Simulation summary

Ge₂SeS₃ (space group #7) by r²SCAN -> average volume per atom 25 Å3/atom
YAsSe (space group #129) by r²SCAN -> average volume per atom 22 Å3/atom
Mg₅CaAs₄ (space group #164) by r2SCAN+rVV10 -> average volume per atom 22 Å3/atom
InAgAc₂ (space group #225) by r²SCAN -> average volume per atom 33 Å3/atom
Ba2NBr (space group R-3m) by HSEsol -> average volume per atom 28 Å3/atom
TaCo₂RbS₄ (space group #8) by r2SCAN+rVV10 -> average volume per atom 27 Å3/atom
Fe₅NaO₈ (space group #160) by r2SCAN+U -> average volume per atom 11 Å3/atom
FeNbSb (space group #186), NM calculation by r²SCAN -> average volume per atom 17 Å3/atom
MoP3 (space group P21/m), no spin by r²SCAN -> average volume per atom 16 Å3/atom
TiCdGeO₅ (space group #15) by r²SCAN -> average volume per atom 12 Å3/atom
Au₂AgI₃ (space group #113) by r2SCAN+rVV10 -> average volume per atom 32 Å3/atom
MnAcGe (space group #129) by r²SCAN -> average volume per atom 25 Å3/atom
Mg₃EuSiN₄ (space group #88) by r²SCAN -> average volume per atom 12 Å3/atom; vs experiment: volume = 12.47 Å³/atom (293 K, diffraction)
Ce2CuSi3 (space group P6/mmm) by r²SCAN -> average volume per atom 20 Å3/atom
AcKTe₂ (space group #194) by GGA-PBEsol -> average volume per atom 41 Å3/atom
ZrBaCsF₇ (space group #63) by r²SCAN -> average volume per atom 21 Å3/atom
ZrYN (space group #11), NM calculation by rev-vdW-DF2 -> average volume per atom 18 Å3/atom
RhTcTa₂ (space group #225) by r²SCAN -> average volume per atom 16 Å3/atom
GaNiMn₂C (space group #123) by r²SCAN -> average volume per atom 12 Å3/atom
Cr5O8 (space group R-3m) by r²SCAN -> average volume per atom 10 Å3/atom
Pb₄LiCs₃ (space group #31) by r²SCAN -> average volume per atom 50 Å3/atom
CrAl₂ScO₆ (space group #146) by r2SCAN+U -> average volume per atom 10 Å3/atom
Ni₃O₄ (space group #12) by r2SCAN+U -> average volume per atom 10 Å3/atom
HfGeF8 (space group C2/c) by r2SCAN+rVV10 -> average volume per atom 13 Å3/atom
CdHgSe₂ (space group #160) by r2SCAN+rVV10 -> average volume per atom 29 Å3/atom
V₂YB₆ (space group #71) by GGA-PBE -> average volume per atom 10 Å3/atom
Ca₂AsBr (space group #166) by GGA-PBE -> average volume per atom 29 Å3/atom
ThUC2 (space group I41/amd) by r²SCAN -> average volume per atom 17 Å3/atom
Ni₉ThSi₄ (space group #140) by r²SCAN -> average volume per atom 12 Å3/atom
InNa₃P₂ (space group #122) by r²SCAN -> average volume per atom 23 Å3/atom; vs experiment: InNa3P2 (P21/c): volume = 22.15 Å³/atom (diffraction)
LaNaS₂ (space group #166) by HSEsol -> average volume per atom 25 Å3/atom
CoCu₃K₂O₆ (space group #166) by r²SCAN -> average volume per atom 15 Å3/atom